Compound	Space group	System	Method	Result	measured
AuAg12In3	Pmmm	-	WC	D(E) averaged from about 0.4 eV below to about 0.4 eV above E<sub>F</sub> 0.297 states/eV per atom	-
willemite-II trisilicon tetranitride	-	uniaxial [111] strain of -1%	GFN1-xTB (tight binding)	cell volume per atom 10.4 A^3/atom	unstrained Si3N4 (P63/m): volume = 10.39 Å³/atom (200 K, diffraction)
In<sub>2</sub>AlAs<sub>3</sub>	I-4m2	-	DFT-r2SCAN	bulk modulus B<sub>0</sub> 64 GPa	-
indium tribromide	R-3c	-	PBEsol+D3(BJ)	effective mass of electrons 0.28 mₑ	-